DFT results

Calculations on hexagonal BaAl2O4 in P6_322 (ε_[0001] = +1.2%, uniaxial) with B3PW91 yield a theoretical smallest direct gap of 6.134 eV. Experimentally, BaAl2O4 (P63) has an optical gap of 6.5 eV (roughly, at 10 K, by ultraviolet excitation spectroscopy, on a powder). With r2SCAN meta-GGA, we obtain for rhombohedral MgZn4S3Se2 in R3m a theoretical smallest direct gap of 2.059 eV. With LC-ωPBE, we obtain for rhombohedral ordered Ge1.5Si1.5N4 in R3 (ε_[0001] = -3%, uniaxial) (remark: doubtful: the step to a band edge, which was taken from another method's bands, may not hold here) a theoretical smallest direct gap of 10.55 eV. With DD-r²SCANH, we obtain for tetragonal PbCaSn2O6 in P4/mmm a theoretical smallest direct gap of 4.258 eV. Calculations on rutile TiO2 with MS2 yield a theoretical smallest direct gap of 2.227 eV. Experiment gives TiO2 (P42/mnm) a smallest direct gap of 3.2 eV (rutile). Calculations on C10H12Sb2O4 in P-1 with DFT-LDA yield a theoretical smallest direct gap of 3.567 eV. Calculations on tetragonal In4PAs2Sb in P-4m2 with HSE06 hybrid DFT yield a theoretical smallest direct gap of 0.337 eV. With HSE06 hybrid DFT, we obtain for tetragonal LaPt2As in I-42d (remark: doubtful: the gap is so narrow that the bands may be crossed or inverted) a theoretical smallest direct gap of 0.431 eV. Calculations on InGa6As6Sb in R3m (at 6 GPa) with HSE06 hybrid DFT yield a theoretical smallest direct gap of 0.789 eV. Calculations on MgAlInS2Te2 in C2 (on the lattice of CdAlInS2Te2) with GGA-PBEsol yield a theoretical smallest direct gap of 1.452 eV. With evGW0@r²SCAN, we obtain for monoclinic BaSrLaTaO6 in Cm a theoretical smallest direct gap of 5.772 eV and a median energy of the optical transitions of 10.27 eV. With GGA-PBEsol, we obtain for cubic AlN in Fm-3m (ε_[110] = -2%, uniaxial) a theoretical smallest direct gap of 5.743 eV. Experimentally, AlN (F-43m) has a smallest direct gap of 5.93 eV (film, spectroscopic ellipsometry). Calculations on orthorhombic ordered Sn0.5Ge0.5O2 in Cmmm (+2.4% isotropic strain within the (100) plane) with GW (G0W0 from HSE06) yield a theoretical smallest direct gap of 3.207 eV. Calculations on orthorhombic Y2ScInN4 in Pmm2 with HSE06 hybrid DFT yield a theoretical smallest direct gap of 1.839 eV. With rVV10, we obtain for triclinic C28H30O2S2 in P-1 (P = 4 GPa) (remark: doubtful: the cell isn't fully relaxed) a theoretical smallest direct gap of 0.516 eV. Calculations on orthorhombic Hf3ZrN4O2 in Amm2 with N12-SX yield a theoretical smallest direct gap of 3.368 eV.